Within sX-LDA, a neutral vacancy on the Y sublattice (V_Y) in Al2InN4Y in I-4, No. 82 (40-atom cell) (remark: doubtful) is found to have a theoretical widest gap near the Fermi level of 1.374 eV.

Within HSE06 hybrid DFT, O replacing N (O_N) (site 7 of 8) in ordered Sc0.625In0.25Ga0.125N in Cm, No. 8 (1 in 32) (remark: doubtful: the cell isn't fully relaxed) is found to have a theoretical widest gap near the Fermi level of 2.288 eV and a theoretical gap between filled and empty levels of 0.000 eV.

The (100) surface of MnB in Cmcm (5.8 Å film) was studied in PET-OMat-S (machine-learned potential), where its surface energy equals 3.3 J/m2.

Within r2SCAN meta-GGA, Al2Sn4Sr3(010) surface in C2/m, No. 12 (6.8 Å film) is found to have a mean distance to the nearest neighbour of 2.943 Å, a distance between the film's outermost nuclei of 5.579 Å and a shortest distance between two atoms of 2.686 Å.

Within TM, ordered Hf0.5Ti1.5IrAl8 in I4mm, No. 107 (remark: doubtful: it includes the strain energy of another functional's geometry) is found to have an energy of mixing from Hf2IrAl8 and Ti2IrAl8 in the P4/mmm structure of 2.024 meV/atom.

A neutral vacancy on the Y sublattice (V_Y) in AlY2Zn in P4/mmm, No. 123 (32-atom cell) was studied in HSE12s, where its density of states within about 0.4 eV of the Fermi level equals 0.566 states/eV per atom.

A neutral Zr self-interstitial (Zr_i) in Ba3O9Ta2Zr in P4/mmm, No. 123 (30-atom cell) was studied in HISS, where its density of states within about 0.4 eV of the Fermi level equals 0.194 states/eV per atom.

Within vdW-DF2, CoNiZn2(110) surface in Fm-3m, No. 225 (6.0 Å film) (remark: doubtful: it includes the strain energy of another functional's geometry) is found to have a surface energy of 1.5 J/m2.

Within r²SCAN+D3(BJ), N replacing S (N_S) (next to 3 Ti) in PtS4Ti in P-3m1, No. 164 (1 in 16) is found to have a lattice constant a of 3.474 Å, a lattice constant c of 10.50 Å, a mean distance from the doped site to its 3 nearest neighbours of 1.943 Å and a change in volume per atom of -4.390 %.

MnPtSe4 in C2/m was studied in rVV10 (remark: not the ground state), where its shear modulus (Hill average) equals 22.63 GPa, its Young's modulus (Hill average) equals 58.20 GPa, its largest spin moment on one atom equals 2.937 μB and its Poisson's ratio (Hill average) equals 0.286.

Within DFT (PBEsol), MnNSiY in P4/nmm, No. 129 is found to have a magnetic moment of 0.3 μB/atom.

KCaClBr2 in Cmcm was studied in r2SCAN meta-GGA, where its theoretical widest gap near the Fermi level equals 5.201 eV and its theoretical gap between filled and empty levels equals 5.201 eV.

Within PET-OMat-S (machine-learned potential), Ge2IrMg4Rh(11-20) surface in P-6m2, No. 187 (8.5 Å film) is found to have a surface energy of 1.1 J/m2.

ordered ScTa0.25Nb0.75O4 in C2, No. 5 was studied in HSE06 hybrid DFT, where its theoretical band gap equals 4.9 eV.

GaSbTe3 in P21/m, No. 11 was studied in HSEsol, where its theoretical band gap equals 0.6 eV.

Within DFT (PBEsol), a (110) film of IrRh4 (about 8 Å thick ({210} on the underlying cubic axes), with Pt for the outermost Rh) is found to have a work function of 5.2 eV.

Within r2SCAN meta-GGA, Zn replacing Al (Zn_Al) (site 2 of 2) in ordered Ga0.6Al0.4P0.4As0.6 in Cm, No. 8 (1 in 6) is found to have a substitution energy of 1.3 eV.

Within DFT (PBEsol), Sn replacing Sb (Sn_Sb) in ordered AlAs0.75Sb0.25 in Amm2, No. 38 (1 in 4) (remark: doubtful) is found to have a substitution energy of 1.1 eV.

Within HSE06 hybrid DFT, a (110) film of CrZn4 (about 13 Å thick ({210} on the underlying cubic axes)) is found to have a theoretical band gap of 0.0 eV.

Within r²SCAN+SOC, HfTi2N2 in Immm is found to have a density of states within about 0.2 eV of the Fermi level of 0.389 states/eV per atom.

Within DSH, anticotunnite Li2O is found to have a theoretical widest gap near the Fermi level of 9.307 eV and a theoretical gap between filled and empty levels of 9.307 eV. When Li2O (Fm-3m) is measured, the band gap is 8.0 eV.

Pb substituting for Al (site 1 of 2) in LiHAlPO5 in P-1 (1 in 4) was studied in r2SCAN meta-GGA, where its substitution energy equals 7.9 eV.

Au3CuIn(001) surface in Pmmn, No. 59 (15.6 Å film) was studied in r2SCAN meta-GGA, where its mean distance to the nearest neighbour equals 2.687 Å, its distance between the film's outermost nuclei equals 14.72 Å and its shortest distance between two atoms equals 2.595 Å.

Within DFT-LDA, Te substituting for Br in a sheet of Sr2SeBr2 (1 in 14) (remark: doubtful: differences from other cells or methods may come from unequal k-meshes, smearings or other settings) is found to have a largest spin moment on one atom of 0.320 μB.